Crystal & Symmetry & System & Method & Remark & Highest phonon wavenumber at q = 0 (without LO–TO splitting) [cm-1] & experiment \\
\hline
Hf3ZrO8 & P-42m & - & GGA-PBEsol & without LO-TO splitting & 718 & - \\
MgZnO2 & R-3m & -1.5% biaxial strain in the (0001) plane & rigid-ion Morse (force field) & without LO-TO splitting & 722 & - \\
AgPdMg2 & P4/mmm & - & GGA-PBEsol & without LO-TO splitting & 286 & - \\
AsSbSe3 & - & nanosheet & PET-OMat-S+D3(BJ) (machine-learned potential) & without LO-TO splitting & 242 & - \\
PtGeSTe & R3m & - & GGA-PBEsol & without LO-TO splitting & 229 & - \\
ordered In0.75Ga0.25Te & P3m1 & - & PET-OMAD-S+D3(BJ) (machine-learned potential) & without LO-TO splitting & 245 & - \\
wurtzite gallium(III) antimonide & P63mc & -2% (10-10) biaxial strain & PET-OMat-S (machine-learned potential) & without LO-TO splitting & 217 & GaSb (F-43m): highest zone-centre phonon = 226 cm⁻¹ (by Raman scattering, on a bulk sample) \\
B1 indium mononitride & - & - & GFN1-xTB (tight binding) & without LO-TO splitting & 257 & InN (F-43m): highest zone-centre phonon = 457 cm⁻¹ (film, Raman scattering) \\
ordered InP0.5Sb0.5 & P-4m2 & - & GGA-PBE & without LO-TO splitting & 262 & - \\
Pb2SSe & R-3m & - & GGA-PBE & without LO-TO splitting & 182 & - \\
ordered Si0.5Ge0.5 & F-43m & in the SiSn lattice & GGA-PBEsol & without LO-TO splitting & 304 & Si0.5Ge0.5 (diamond-type random alloy, Fd-3m): highest zone-centre phonon = 490 cm⁻¹ (film, 300 K, Raman scattering) \\
Na3Cl2Br & P-6m2 & - & PW91 & without LO-TO splitting & 241 & - \\
niobium(IV) sulfide & - & nanosheet, +3% equibiaxial in-plane strain & GFN1-xTB (tight binding) & without LO-TO splitting & 312 & - \\
SnSi2 & I-4m2 & +1.6% (110) biaxial strain, out-of-plane dimension fixed & LDA & without LO-TO splitting & 436 & - \\
SnTiSr2O6 & I4/m & -0.8% uniaxial strain parallel to [100] & rigid-ion Morse (force field) & doubtful: this method may have relaxed the cell to another structure than the given one; without LO-TO splitting & 878 & - \\
SnPb6S7 & R-3 & - & PET-OMAD-S (machine-learned potential) & without LO-TO splitting & 206 & - \\
MgSiSb2 & Pna21 & - & GGA-PBEsol & without LO-TO splitting & 346 & - \\
Ir2ZnB2 & I4/mmm & - & PET-OMAD-S+D3(BJ) (machine-learned potential) & without LO-TO splitting & 717 & - \\
SnNi & Pnma & - & LDA & without LO-TO splitting & 227 & - \\
Ru2B3 & P63/mmc & +1% (0001) biaxial strain & PET-MAD-S 1.6 (machine-learned potential) & without LO-TO splitting & 721 & - \\
Ba2TiPbO6 & Amm2 & - & SevenNet-0 (machine-learned potential) & without LO-TO splitting & 644 & - \\
Mo3Ta3N4 & P4mm & +1% uniaxial strain parallel to [110] & GGA-PBE & without LO-TO splitting & 595 & - \\
Al2Ti & Fm-3m & - & LDA & without LO-TO splitting & 327 & - \\
niggliite (SnPt) & - & -3% uniaxial strain parallel to [11-20] & r²SCAN & without LO-TO splitting & 186 & - \\